According to DFT-LDA, InBP2 [R3m, No. 160] has a formation energy per atom of 0.13 eV per atom.
According to DFT (PBEsol), Ga2AlAs3 [Imm2, No. 44] (-0.8% uniaxial strain along [010]) has an average volume per atom of 22.9 Å³ per atom.
At the DFT (PBEsol) level, Ru2P [Pnma, No. 62] (+1% biaxial strain in the (001) plane) shows an average volume per atom of 13.0 Å³ per atom. In the lab, unstrained Ru2P (Pnma) shows a volume of 13.09 Å³/atom (diffraction).
According to DFT (PBEsol), Zr3Al [Pm-3n, No. 223] has an average volume per atom of 20.6 Å³ per atom. Measurements on Zr3Al (Pm-3m) find a volume of 21.18 Å³/atom (diffraction).